Ga5AlN5P (R3), neutral missing N atom (v_{N}) (site 3 of 3), relative to the pure elements, supercell of 24 atoms by DFT-LDA (remark: doubtful: it includes the strain energy of another functional's geometry) => ΔEf 4.12 eV
TaN (P-62m), neutral N vacancy, 36-atom cell by DFT (PBEsol) => D(E) averaged from about 0.4 eV below to about 0.4 eV above EF 0.190 states/eV per atom
SnGe2N4 (P21/m), neutral Sn vacancy, 28-atom cell, from the pure elements by DFT-LDA (remark: doubtful: it includes the strain energy of another functional's geometry) => ΔEf 8.83 eV
Li2LuBiS4 (C2/m) by DFT (PBEsol) => min. optical phonon freq. at Γ (imag. as negative) 60.43 cm⁻¹
WMoO4 (P-6m2) by PBE0 => calculated widest gap in the density of states around EF 1.625 eV, calculated HOMO-LUMO gap 1.625 eV
ScAlN2 (C2/m), (010) surface, 7.6 Å film by HSE03 => calculated bandgap 1.54 eV
Si2N2O (Cmc21), (010) surface, 8.3 Å film by r2SCAN meta-GGA => electron affinity χ 3.20 eV
PtCuAl4 (P4/mmm), neutral H interstitial (H_{i}), 24-atom simulation cell by DFT (PBEsol) => maximum displacement of a host atom from its unrelaxed position 0.062 Å
MnO, (001)-oriented slab, thickness ~11 Å, Cu replacing the outermost Mn atoms by DFT (PBE) => D(E) averaged from about 0.2 eV below to about 0.2 eV above EF 0.401 states/eV per atom, spin polarization around the Fermi energy 48.39 %
PtCu3Al6 (P3m1), neutral missing Cu atom (v_{Cu}) (site 2 of 3), relative to the pure elements, supercell of 30 atoms by DFT (PBEsol) => ΔEf 0.52 eV
HfZr2TiO8 (Pm), neutral H interstitial (H_{i}), relative to the pure elements, supercell of 24 atoms by DFT (PBEsol) (remark: doubtful: it includes the strain energy of another functional's geometry) => ΔEf 2.41 eV
B2NP (R3m), (11-20) surface, 5.8 Å thin film by DFT (PBE) => avg. NN distance rNN 1.577 Å, film thickness (nucleus to nucleus) 5.482 Å, shortest nearest-neighbor distance 1.436 Å
TiNbAlC (P-6m2) by r2SCAN meta-GGA => D(E) averaged from about 0.2 eV below to about 0.2 eV above EF 0.327 states/eV per atom
D023 ZrAl3 (I4/mmm), substitutional Y on the Zr site (Y_{Zr}), 12.5% Y doping by rev-vdW-DF2 => D(E) averaged from about 0.4 eV below to about 0.4 eV above EF 0.260 states/eV per atom
Bi2O2Se (I4/mmm) by PBE+D3 => volume per atom 19.1 Å³/atom; vs lab value: volume = 18.49 Å³/atom (diffraction)
LaFeSi (P4/nmm), (100) surface, 12.1 Å thin film by DFT (PBEsol) (remark: doubtful) => avg. NN distance rNN 2.458 Å, film thickness (nucleus to nucleus) 10.68 Å, shortest nearest-neighbor distance 2.251 Å